DFT results

Q: What does DFT-r2SCAN give for Y2TaO4(PO4) (I-4m2)?
A: The magnetic moment per atom is 0.00 Bohr magnetons per atom.

Q: What does r2SCAN+U ΔSCF, scaled to measurement give for CaAl2SiO6 (P21/c)?
A: The estimated energy of the first Ce³⁺ 4f–5d absorption band is 3.65 eV.

Task: estimate the r2SCAN+rVV10 result for BaFe2Se3 (Pm).
Answer: incompressibility 38 GPa
As measured, BaFe2Se3 (Pnma) has a bulk modulus of 33 GPa (powder, synchrotron X-ray diffraction in a diamond anvil cell with helium).

Task: estimate the DFT-HSE06 result for CuGeAsS (Pca2_1).
Answer: theoretical band-gap energy 1.01 eV

Task: estimate the DFT-HSE06 result for Na2ThCl6 (P4_2/mnm).
Answer: theoretical direct band gap 6.17 eV

Task: estimate the r2SCAN+rVV10 result for YIn2Te4 (R-3m).
Answer: shear modulus G 6 GPa and Young's modulus 16 GPa

Q: What does DFT-r2SCAN give for the PbAs2O6 (10-11) surface (P-31m)?
A: The γ_surf is 0.57 J m-2.

Q: What does r2SCAN+rVV10 give for Ca3Sc8Ga3S16 (R-3m)?
A: The E_f is -1.94 eV/atom.

Q: What does DFT-r2SCAN give for the (011) surface of UTaC2 (Pnma)?
A: The WF is 2.74 eV.

Task: estimate the r2SCAN+rVV10 result for B8 barium monoxide.
Answer: density 6.30 g/cc, ΔE vs. competing phases 9 meV atom⁻¹ and atomization energy per atom 5.36 eV/atom
In the lab, BaO (Fm-3m) shows a cohesive energy of 5.1 eV per atom (heats of formation). In the lab, BaO (cubic, Fm-3m) shows a density of 5.992 g/cm³ (single crystal, 298 K).

Task: estimate the r2SCAN+rVV10 result for LaHfTaO6 (Pna2_1).
Answer: shear modulus G 86 GPa and Young's modulus 221 GPa

Task: estimate the DFT-r2SCAN result for BaSc8As4Se6 (P2/m).
Answer: E_f -1.84 eV/atom